Calculations on ordered GeZr0.5Hf0.5O3 (P4/mmm) with PBE yield an atomic volume of 13.9 Å³/atom.

Calculations on ScLi2 (I4/mmm) with PW91 yield an atomic volume of 20.2 Å³/atom.

With PBE, we obtain for ZrSi (Cmmm) an atomic volume of 18.2 Å³/atom. As measured, ZrSi (Cmcm) has a volume of 17.49 Å³/atom (diffraction).

Calculations on Co3NiSi8 (C2/m) with PET-OMat-S (machine-learned potential) yield an atomic volume of 12.8 Å³/atom.

With PET-MAD-S 1.6 (machine-learned potential), we obtain for wurtzite ZnS (P63mc) (-1% biaxial strain in the (0001) plane) an atomic volume of 19.3 Å³/atom. Experimentally, unstrained ZnS (P63mc) has a volume of 19.81 Å³/atom (diffraction).

With PBE, we obtain for HfMoN2 (P-3m1) (under biaxial strain of -0.8% in the (10-10) plane) an atomic volume of 10.9 Å³/atom.

With LDA, we obtain for ordered W0.5Mo0.5Ge0.5Si1.5 (P4mm) an atomic volume of 13.5 Å³/atom.

Calculations on MgHgIn4S8 (F-43m) with MACE-MPA-0 (machine-learned potential) yield an atomic volume of 23.5 Å³/atom.

Calculations on Mn2CoCuSb2 (P-4m2) (under biaxial strain of -1.5% in the (100) plane) with PBEsol yield an atomic volume of 16.5 Å³/atom.

Calculations on GaAl2B3N6 (Amm2) (at p = 2 GPa) with PET-OMAD-S+D3(BJ) (machine-learned potential) yield an atomic volume of 10.4 Å³/atom.

Calculations on HfGeSi2O8 (P3m1) with PBEsol yield an atomic volume of 20.6 Å³/atom.

Calculations on tetragonal Mo5Si3 (under biaxial strain of +3% in the (110) plane) with PBEsol yield an atomic volume of 14.6 Å³/atom. When unstrained Mo5Si3 (I4/mcm) is measured, the volume is 14.17 Å³/atom (diffraction).

Calculations on alpha-MnTe (P63/mmc) (-4.5% uniaxial strain along [0001]) with PET-OMat-S (machine-learned potential) (remark: doubtful: it relaxed to a cell whose proportions differ from the given one's by over 8%) yield an atomic volume of 22.7 Å³/atom. When unstrained MnTe (P63/mmc) is measured, the volume is 25.20 Å³/atom (diffraction).

With PBEsol, we obtain for In2AlAs2Sb (Imm2) an atomic volume of 28.4 Å³/atom.

With PBE, we obtain for ScAl2N3 (Cm) an atomic volume of 11.9 Å³/atom.

Calculations on Na3B2Ta2NbO12 (Amm2) with SevenNet-l3i5 (machine-learned potential) yield an atomic volume of 13.1 Å³/atom.

Calculations on stannite-type CuZn2InSe4 with PBE yield an atomic volume of 24.5 Å³/atom.

Calculations on In4NPAs2 (Pm) with PBE yield an atomic volume of 24.9 Å³/atom.

With LDA, we obtain for InBP2 (R3m) (under biaxial strain of +2% in the (0001) plane) an atomic volume of 18.1 Å³/atom.

With PBE+U, we obtain for MgMnZn8O10 (P3m1) an atomic volume of 12.6 Å³/atom.

With PBEsol, we obtain for LaZn2 (P6/mmm) (at p = 2 GPa) an atomic volume of 20.8 Å³/atom. Experiment gives LaZn2 (Imma) at ambient pressure a volume of 23.00 Å³/atom (diffraction).

Calculations on FeCo3 (P-6m2) with PBEsol yield an atomic volume of 10.5 Å³/atom.

With MACE-MPA-0+D3(BJ) (machine-learned potential), we obtain for low cristobalite (SiO2) (uniaxial strain ε = -1% along [001]) an atomic volume of 13.8 Å³/atom. Experimentally, unstrained SiO2 (P41212) has a volume of 14.35 Å³/atom (diffraction).

With PW91, we obtain for AuGaSe2 (P3m1) an atomic volume of 26.8 Å³/atom.

With MACE-MPA-0+D3(BJ) (machine-learned potential), we obtain for ordered Hf0.75Zr0.25O2 (Amm2) an atomic volume of 11.2 Å³/atom.

With LDA, we obtain for RhCo (R-3m) (at p = 1.5 GPa) (remark: doubtful) an atomic volume of 11.7 Å³/atom.

Calculations on Ga2Se3 (R-3c) (at p = 1 GPa) with PBE yield an atomic volume of 22.5 Å³/atom. When Ga2Se3 (Cc) at ambient pressure is measured, the volume is 24.56 Å³/atom (diffraction).

With PBE, we obtain for Bi3AsO7 (P-1) an atomic volume of 14.8 Å³/atom.

Calculations on Fe3CoB4 (Imm2) with MACE-MPA-0 (machine-learned potential) yield an atomic volume of 7.8 Å³/atom.

With PBE, we obtain for GaGe (P63/mmc) an atomic volume of 20.3 Å³/atom.

Calculations on NbSe2F (Amm2) (at 2 GPa) with PBE yield an atomic volume of 26.6 Å³/atom.

Calculations on TiNb5N6 (Cmmm) with PBE yield an atomic volume of 10.6 Å³/atom.